Calculated properties

formula & symmetry & theory & volume [Å³ per atom] & measured \\
\hline
TiOs & R-3m & PET-OMAD-S (machine-learned potential) & 14.3 & TiOs (Pm-3m): volume = 14.47 Å³/atom (diffraction) \\
Mg2TaIn & P4/mmm & SOGGA11 & 20.7 & - \\